SevenNet-l3i5 (machine-learned potential) gives Co7Ni2Cu (space group P3m1) an E_form of 0.0 eV atom⁻¹.
r2SCAN gives V2MoSe2Te4 (space group P3m1) (with the lattice vectors of Nb2MoSe2Te4) a magnetic moment of 0.2 Bohr magnetons per atom.
r2SCAN gives Cu5Co7 (space group P3m1) (with the lattice vectors of Rh5Co7) a magnetic moment of 1.1 Bohr magnetons per atom.
HSE06+D3 predicts that sulfur (S) (space group Cmcm) has a V/N of 26 Å3/atom. Experiment gives S (Fddd) a volume of 25.52 Å³/atom (diffraction).
GFN1-xTB (tight binding) gives Ga4Al3As7 (space group C2) (ordered, space group C2, 62% unlike pairs) a lowest optical phonon frequency at Γ (imaginary shown as negative) of 61.44 cm⁻¹.
optPBE-vdW gives Mg2SiSe4 (space group Fd-3m) an E_form of -0.8 eV atom⁻¹.
revTPSS predicts that NbMoIr6 (space group P-6m2) (remark: doubtful: the average over energy may be far from the value at the Fermi level itself, and can even change the other way) has a DOS near E_F (about ±0.2 eV) of 0.488 states/eV per atom.
HSE06 predicts that Fe3Ir (space group P4/mmm) has a magnetic moment of 2.5 Bohr magnetons per atom.
r2SCAN predicts that Mg2Pt4B (space group Cmmm) has a V/N of 15 Å3/atom.
LDA predicts that SnGe (space group P6_3mc) has a K_0 of 56 GPa.
LDA (VWN) gives PuPt3 (space group Pm-3m) an average v_F of 0.965 10⁵ m/s.
LDA gives BaP2O4H4 (space group Ccce) (ε_[001] = +0.5%, uniaxial) a calculated E_gap of 4.6 eV.
PBEsol gives LaGd2SnO (space group P4/mmm) (remark: not the ground state) a V/N of 23 Å3/atom.
r2SCAN gives La2Pd4GaAl3 (space group P-4m2) (ε_[001] = -3.6%, uniaxial) a ⟨ε_⊥⟩ of 1.582 %.
rev-vdW-DF2 gives tetrafluoroethylene (C2F4) (space group P2_1/c) (at p = 2 GPa) a calculated E_gap of 5.0 eV.
LDA gives ScAuGa (space group P-6m2) (remark: doubtful: it includes the strain energy of another functional's geometry) an E_form of -0.8 eV atom⁻¹.
rVV10 gives MnC18N5H16O4 (space group P-1) a magnetic moment of 0.1 Bohr magnetons per atom.
PET-OMAD-S (machine-learned potential) predicts that Sn2InN (space group R3m) has an E_form of 0.2 eV atom⁻¹.
PBEsol gives In6WO12 (space group R-3) (under biaxial strain of +2.4% in the (10-10) plane, other dimensions fixed) (remark: doubtful: two programs disagree under PBEsol) a strain energy of 14.91 meV/atom.
WC predicts that BaTeH6 (space group C2) has a calculated lowest direct bandgap of 1.439 eV.
BEEF-vdW gives TaNb2Ni2Al7 (space group Cm) (ε_[010] = +3%, uniaxial) a V/N of 16 Å3/atom.
PBEsol+DMFT gives MnRu3Al2 (space group P4/mmm) (remark: not the ground state) a maximum PM-phase persistent d-shell moment of 2.583 Bohr magnetons and a max. d-shell μ_inst of 2.996 Bohr magnetons.
PBEsol gives CrPdAu6 (space group C2/m) a V/N of 16 Å3/atom.
HSE06 gives CsPtO6I (space group P312) a calculated E_gap of 3.5 eV.
r2SCAN gives IrAgCu2Al4 (space group P3m1) (ε_[0001] = +0.8%, uniaxial) a V/N of 15 Å3/atom.
GW (G0W0@r²SCAN) predicts that LaAu2AlO4 (space group C2/m) has a calculated E_gap of 2.3 eV.
HSE06 gives indium niobate (InNbO4) (space group P2/c) (ε_[010] = +0.5%, uniaxial) a calculated lowest direct bandgap of 4.926 eV and a median of the optical transition energies of 8.846 eV.
r2SCAN gives Y3Ru2Zn4 (space group C2/m) an E_form of -0.3 eV atom⁻¹.
LDA predicts that Fe2Pt3Ni2 (space group Cm) (-3% (010) biaxial strain) has a magnetic moment of 1.0 Bohr magnetons per atom.
LDA predicts that SrCuSb2 (space group P4/nmm) (with the lattice vectors of CaCuSb2) has a DOS near E_F (about ±0.2 eV) of 0.438 states/eV per atom.
MACE-MPA-0+D3(BJ) (machine-learned potential) gives La3NOS2 (space group C2/m) a G_VRH of 36.91 GPa, a Hill-averaged Young's modulus of 93.87 GPa, a Poisson's ratio (Voigt–Reuss–Hill average) of 0.272, a polycrystalline longitudinal sound velocity of 4.664 km/s, a polycrystalline transverse sound velocity of 2.612 km/s and an elastic-constant Debye temperature T_D of 307.1 K.
HSE06+BSE gives Sr2YSbO6 (space group P21/c) (at 8 GPa) a binding energy E_b of the lowest-energy direct exciton of 0.982 eV and a n(589 nm) with excitonic effects of 1.938.